Compound  Symmetry  Case  Theory  Remark  Result  expt.
Ga₃AlAs₂Sb₂  Pmm2  -  HSEsol  -  calculated lowest direct bandgap 0.797 eV  -
Ruddlesden-Popper Ba2SnO4  I4/mmm  -  G0W0+BSE  -  refractive index at λ = 589 nm from the Bethe–Salpeter equation 2.049  -
Ag₃AsSe₄  P4̄3m  (111) biaxial strain, ε = -2.4%  PET-OMAD-S (machine-learned potential)  -  average volume per atom 25 Å3/atom  -
chalcostibite CuSbS₂  -  (001) biaxial strain, ε = -2.4%  r2SCAN meta-GGA  without LO-TO splitting  highest-frequency Γ mode without LO–TO splitting 353 cm^-1  CuSbS2 (orthorhombic chalcostibite, Pnma): highest zone-centre phonon = 332 cm⁻¹ (film, Raman spectroscopy)
YSeO3F  P21/m  +0.75% uniaxial strain along [100]  r2SCAN+D3(BJ)-ATM  without LO-TO splitting  highest-frequency Γ mode without LO–TO splitting 867 cm^-1  -
BaRh₂GeAs  I4mm  +3% biaxial (001) strain at constant perpendicular cell length  DFT (PBEsol)  without LO-TO splitting  highest-frequency Γ mode without LO–TO splitting 237 cm^-1  -
Mg₂PbGeN₄  Pmn2₁  -  PET-OMat-S (machine-learned potential)  -  Hill shear modulus 66.61 GPa; Young's modulus E in the Hill approximation 168.2 GPa; Poisson's ratio (Voigt–Reuss–Hill average) 0.263; longitudinal sound speed in the polycrystalline material 5.967 km s⁻¹; transverse sound velocity v_t of the polycrystalline aggregate 3.385 km s⁻¹; elastic Debye temperature θ_D 468.0 K  -
Zr₄TiMoN₆  P3m1  -  DFT (PBEsol)  -  electronic density of states near the Fermi level (within about 0.4 eV) 0.435 states/eV per atom; Hill shear modulus 142.5 GPa; Young's modulus E in the Hill approximation 366.2 GPa; second-order elastic constant C11 446.3 GPa; second-order elastic constant C12 184.7 GPa; second-order elastic constant C13 215.3 GPa  -
scheelite-type ScVO4  I41/a  -  DFT-LDA  -  calculated lowest direct bandgap 2.348 eV  ScVO4 (I41/amd): optical gap = 3.49 eV (77 K, lowest band of the luminescence excitation spectrum)
CdZn5S4Te2  Cm  -  PET-MAD-S 1.6 (machine-learned potential)  without LO-TO splitting  highest-frequency Γ mode without LO–TO splitting 316 cm^-1  -
TaNbCo₄Al₆  I4/mmm  (100) biaxial strain, ε = +1%  optB86b-vdW  -  calculated E_gap 0.0 eV  -
ZrRuIr₆  P4/mmm  -  SCAN  -  electronic density of states near the Fermi level (within about 0.2 eV) 0.701 states/eV per atom  -
In₃Al₂P₄Sb  Imm2  +0.8% axial strain in the [100] direction  DFT (PBEsol)  -  average volume per atom 25 Å3/atom  -
CaOBr  C2/m  -  rVV10  -  average volume per atom 22 Å3/atom  -
KB2SbO6  R-3  -  r2SCAN meta-GGA  without LO-TO splitting  highest-frequency Γ mode without LO–TO splitting 1244 cm^-1  -
Sr2IrGe  Amm2  -  DFT (PBEsol)  -  electronic density of states near the Fermi level (within about 0.2 eV) 0.591 states/eV per atom; mean Fermi velocity ⟨v_F⟩ 3.656 10⁵ m/s; Hill shear modulus 20.12 GPa; Young's modulus E in the Hill approximation 52.61 GPa; free-carrier plasma energy averaged over all directions 3.259 eV; ⟨ρλ⟩ (orientational average) 22.35 10⁻¹⁶ Ω m²  -
LaY3Sb2Se2  Pm  -  HSE06 hybrid DFT  -  electronic density of states near the Fermi level (within about 0.2 eV) 0.326 states/eV per atom  -
CoAuSn  I4/mmm  -  r2SCAN meta-GGA  -  electronic density of states near the Fermi level (within about 0.2 eV) 0.680 states/eV per atom  -
CsRbCdSnCl6  R3  -  vdW-DF3-opt2  -  formation enthalpy -1.6 eV atom⁻¹  -
ZrVN₂  Pmma  -  SevenNet-0 (machine-learned potential)  -  bulk modulus 324 GPa  -
Ti₂SiSb₃  P4̄m2  -  DFT (PBEsol)  -  bulk resistivity × MFP, basal plane 17.82 10⁻¹⁶ Ω m²; product of resistivity and electron mean free path along the c direction 86.47 10⁻¹⁶ Ω m²; Poisson's ratio (Voigt–Reuss–Hill average) 0.213; longitudinal sound speed in the polycrystalline material 5.433 km s⁻¹; transverse sound velocity v_t of the polycrystalline aggregate 3.280 km s⁻¹; elastic Debye temperature θ_D 402.5 K  -
Zr4CoPd  P4/mmm  -  MACE-MPA-0 (machine-learned potential)  -  formation enthalpy -0.3 eV atom⁻¹  -
YCuOTe  P4/nmm  -  DFT (PBEsol)  -  Hill shear modulus 34.80 GPa; Young's modulus E in the Hill approximation 91.69 GPa; second-order elastic constant C11 170.8 GPa; second-order elastic constant C12 49.37 GPa; second-order elastic constant C13 55.61 GPa  -
PdAuIn₂  Fm3̄m  -  PET-OMAD-S (machine-learned potential)  -  bulk modulus 106 GPa  -